Computed values

- half-Heusler LuNiSb, biaxially strained by +2.4% in the (111) plane: DFT-PBE (remark: doubtful: so small a gap may close between the k-points) calculated VBM–CBM gap 0.03 eV
- TiTaO4 (#65): DFT-PBEsol average volume per atom 11.1 Å³/atom
- La2O3 (#164), biaxially strained by -1.2% in the (10-10) plane: PET-MAD-S 1.6 (machine-learned potential) (remark: without LO-TO splitting) highest phonon wavenumber at q = 0 (without LO–TO splitting) 451 cm^-1 [experiment: unstrained La2O3 (P-3m1): highest zone-centre phonon = 408 cm⁻¹ (single crystal, Raman spectroscopy)]
- CoFe (#221): PET-OMat-S (machine-learned potential) bulk modulus 179 GPa [experiment: bulk modulus = 188 GPa (300 K)]
- HfTa3O8 (#12): SevenNet-l3i5 (machine-learned potential) enthalpy of formation -2.77 eV/atom
- BaAg2O2 (#141), cell parameters taken from SrAg2O2: DFT-r2SCAN electron effective mass m* 0.42 m_e
- Mg2Cu (#70), ε_[010] = +2%, uniaxial: DFT-r2SCAN electronic density of states near the Fermi level (within about 0.4 eV) 0.321 states/eV per atom, E_strain 2.056 meV atom⁻¹, tension-positive uniaxial stress 1.971 GPa
- InCu7O4 (#10): DFT-PBE enthalpy of formation -0.39 eV/atom
- Sr2ZrTiO6 (#25), under 2 GPa pressure: DFT-r2SCAN average volume per atom 13.1 Å³/atom
- Cs2AgYCl6 (#225): DFT-PBEsol calculated VBM–CBM gap 3.69 eV
- HfGeSi2O8 (#119): SevenNet-0+D3(BJ) (machine-learned potential) average volume per atom 10.2 Å³/atom
- HoMn6Sn6 (#191): DFT-PBE a-axis length 5.446 Å, unit cell dimension c 8.977 Å [experiment: a = 5.528, c = 9.018 Å]
- rutile SnO2, uniaxially strained by +3% along [001], zero transverse strain: DFT-PBEsol mean nearest-neighbour distance 2.073 Å, min. Sn–1NN distance 2.073 Å, maximum distance from Sn to its first-shell neighbors 2.103 Å
- YSc2In2N5 (#8), biaxially strained by +1% in the (001) plane: SevenNet-0 (machine-learned potential) average volume per atom 12.9 Å³/atom
- Zn2SSe (Cm), -1% biaxial strain in the (100) plane: DFT-r2SCAN electron effective mass m* 0.16 m_e
- TiMoN2 (#156): DFT-PBEsol (remark: doubtful: it includes the strain energy of another functional's geometry) enthalpy of formation -0.93 eV/atom
- Ti5Sn3 (#193), biaxially strained by +2.4% in the (0001) plane: PET-OMat-S (machine-learned potential) E_strain 16.36 meV atom⁻¹, average in-plane stress (σxx + σyy)/2 (tensile > 0) 5.477 GPa
- KCoO2 (#122): DFT-PBE average volume per atom 15.1 Å³/atom [experiment: KCoO2 (P4/nmm): volume = 14.36 Å³/atom (diffraction)]
- WSiO4 (#216): RPBE electronic density of states near the Fermi level (within about 0.2 eV) 0.900 states/eV per atom
- PdPt2Co3O6 (#12): WC (remark: doubtful) electronic density of states near the Fermi level (within about 0.4 eV) 0.286 states/eV per atom
- TiTa2W3 (#10), biaxially strained by -1.2% in the (100) plane: optB88-vdW electronic density of states near the Fermi level (within about 0.2 eV) 0.980 states/eV per atom, E_strain 4.582 meV atom⁻¹, average in-plane stress (σxx + σyy)/2 (tensile > 0) -3.744 GPa
- WC-type NbN (P-6m2), at 12 GPa: AM05 average volume per atom 10.4 Å³/atom [experiment: NbN (P-6m2) at ambient pressure: volume = 10.44 Å³/atom (diffraction)]
- YTaO4 (#31): DFT-PBEsol (remark: doubtful) average volume per atom 21.7 Å³/atom [experiment: YTaO4 (P2/c): volume = 12.25 Å³/atom (diffraction)]
- CaF2-type NiSi2: DFT-PBEsol electronic density of states near the Fermi level (within about 0.2 eV) 0.298 states/eV per atom, ⟨vF⟩ 6.640 10⁵ m/s, G_VRH 54.67 GPa, Young's modulus E in the Hill approximation 146.9 GPa, second-order elastic constant C11 202.6 GPa, second-order elastic constant C12 134.3 GPa
- CaSO4 (#216): DFT-PBEsol a-axis length 8.465 Å, density 1.491 g/cm3, mean nearest-neighbour distance 1.599 Å, min. Ca–1NN distance 2.184 Å, maximum distance from Ca to its first-shell neighbors 2.184 Å [experiment: CaSO4 (orthorhombic, Cmcm): density = 2.96 g/cm³ (298 K)]
- Mg2ZnO3 (P-3m1): DFT (LDA) calculated VBM–CBM gap 3.34 eV
- WMoS4, sheet, +2% uniaxial strain in its plane, at right angles to a shortest lattice vector: GFN1-xTB (tight binding) E_strain 3.395 meV atom⁻¹, uniaxial stress (tension positive) 1.757 N/m
- BiRuAl2O6 (#146), cell parameters taken from BiRuFe2O6: DFT-PBE mean nearest-neighbour distance 1.975 Å, mean distance between the Al site and its first-shell neighbors 1.966 Å
- Na2CoAlO4 (#12): DFT-PBE (remark: doubtful: it includes the strain energy of another functional's geometry) enthalpy of formation -1.88 eV/atom
- Fe3Co2Pd (#65): DFT-PBE a-axis length 4.018 Å, lattice constant b 11.94 Å, unit cell dimension c 3.105 Å, density 8.739 g/cm3, mean nearest-neighbour distance 2.479 Å
- GaAl2BN4 (#8): HSE06@PBE calculated direct band gap 4.196 eV
- CrMoN2 (#164), biaxially strained by +2% in the (0001) plane: DFT-PBEsol electronic density of states near the Fermi level (within about 0.2 eV) 0.683 states/eV per atom, ⟨vF⟩ 4.238 10⁵ m/s, E_strain 14.81 meV atom⁻¹, average in-plane stress (σxx + σyy)/2 (tensile > 0) 13.08 GPa